DFT results

r²SCAN+U run on RhGaFe2Mn7Mg11Ge8O40 in No. 160 finished: volume per atom = 10.5 Å³ per atom
DFT-r2SCAN run on CoZn2CaTe4 in No. 2 finished: volume per atom = 28.4 Å³ per atom
DFT-r2SCAN run on Al4Mo3VTi8 in No. 25 finished: volume per atom = 15.9 Å³ per atom
DFT-r2SCAN run on AgCaTe2 in No. 5 finished: volume per atom = 29.9 Å³ per atom
DFT-r2SCAN run on VTa2N5 in No. 63 finished: volume per atom = 12.2 Å³ per atom
r²SCAN+rVV10 run on SiS2 in P42/nmc finished: volume per atom = 20.9 Å³ per atom [experiment: SiS2 (I-42d): volume 21.34 Å³/atom (diffraction)]
DFT-r2SCAN run on Hf2B in No. 164 finished: volume per atom = 16.3 Å³ per atom
DFT-r2SCAN run on Cu4WO5 in Pma2 finished: volume per atom = 13.0 Å³ per atom